crystal; symmetry; case; experimental value; functional; remark; result
I; -; ultrathin sheet; -; HSE06; -; computed E_gap 0.0 eV
IrPd3Si4; Pm; -; -; optB86b-vdW; -; average volume per atom 15 A^3/atom
ZrSeTe; -; sheet, +1.6% uniaxial strain in its plane, at right angles to a shortest lattice vector; -; rSCAN; -; density of states within about 0.2 eV of the Fermi energy 0.174 states/eV per atom
sulphohalite (Na6S2O8FCl); -; -; -; GGA-PBEsol; -; electron effective mass 0.54 m₀
AgFe6VO12; P-1; -; -; PBE+U; -; formation energy from the elements -1.6 eV atom⁻¹
Ti2TaMoRu4; P4/mmm; -; -; GGA-PBE; -; average volume per atom 15 A^3/atom
Ge4S2SeTe; Pm; +2% (001) biaxial strain, out-of-plane dimension fixed; -; rev-vdW-DF2; -; computed E_gap 0.4 eV
SrPbTiSnO6; Pmmm; -; -; GGA-PBEsol; -; formation energy from the elements -2.3 eV atom⁻¹
BaCoPdAs2; I-4m2; -; -; GGA-PBEsol; "not the ground state; doubtful"; net spin moment 0.3 μ_B/atom
Pd; -; (001) in-plane biaxial strain of -1%; unstrained Pd (Fm-3m): volume 14.75 Å³/atom (diffraction); LAK; -; average volume per atom 16 A^3/atom
Mo3Ir; Pm-3n; -; -; PET-OMat-S (machine-learned potential); -; formation energy from the elements -0.1 eV atom⁻¹
NbP; I4_1md; +1.5% (100) biaxial strain, out-of-plane dimension fixed; unstrained NbP (non-centrosymmetric body-centred tetragonal (NbAs type), I41md): highest zone-centre phonon 389.2 cm⁻¹ (single crystal, 300 K, polarized micro-Raman); GGA-PBEsol; without LO-TO splitting; highest optical phonon frequency at Γ 377 1/cm
ordered AlP0.5Sb0.5; P3m1; under uniaxial strain of -1% in the [11-20] direction; -; GGA-PBEsol; -; average volume per atom 24 A^3/atom
cubic perovskite BaNbO3; -; -; -; PET-OMAD-S (machine-learned potential); -; "G_VRH 91.22 GPa; Hill Young's modulus E_H 233.7 GPa; second-order elastic constant C11 337.0 GPa; second-order elastic constant C12 98.50 GPa; second-order elastic constant C44 76.16 GPa; Poisson's ratio (Hill) 0.281"
Ca2Hf2SiCl5; Immm; -; -; vdW-DF2; -; average volume per atom 25 A^3/atom
InPO3; R3m; under uniaxial strain of +1.5% in the [11-20] direction; -; HSE06@PBE; -; computed E_gap 1.9 eV
Sr2TiSnO6; Fm-3m; -; -; GGA-PBE; doubtful; harmonic mean of the directional hole effective masses 1.125 m₀
MnI2; C2/m; -; MnI2 (CdI2 type, P-3m1): ordered moment 4.6 μB (for Mn, helimagnetic phase); mBJ; -; "harmonic mean of the directional hole effective masses 0.813 m₀; largest atomic spin magnetic moment 4.438 μ_B"
Mg2ScGa3O8; Cm; (001) in-plane biaxial strain of -0.75%; -; GGA-PBE; -; average volume per atom 11 A^3/atom
ordered Si0.5Ge0.125Sn0.375; Cmm2; -; -; rev-vdW-DF2; doubtful: it includes the strain energy of another functional's geometry; formation energy from the elements 0.1 eV atom⁻¹
NbSeTe; -; ultrathin sheet; -; GGA-PBEsol; -; softest optical mode frequency at q = 0 (negative if unstable) -89.31 1/cm
Y3Sc4GaN8; Pmmm; -; -; LDA; doubtful: it includes the strain energy of another functional's geometry; formation energy from the elements -1.9 eV atom⁻¹
Sb3O7F; Cmmm; (010) in-plane biaxial strain of +2%; -; GGA-PBE; -; "lattice constant a 6.637 Å; lattice parameter b 10.92 Å; c lattice constant 3.909 Å; calculated density 5.819 g/cc; mean nearest-neighbour (NN) spacing 2.004 Å; smallest first-neighbour distance of oxygen 1.955 Å"
SnSi3CGe3; Pm; (001) in-plane biaxial strain of +2%; -; r²SCAN; -; "lattice constant a 6.757 Å; lattice parameter b 3.856 Å; c lattice constant 6.685 Å; calculated density 4.388 g/cc; mean nearest-neighbour (NN) spacing 2.224 Å; smallest first-neighbour distance of tin 2.263 Å"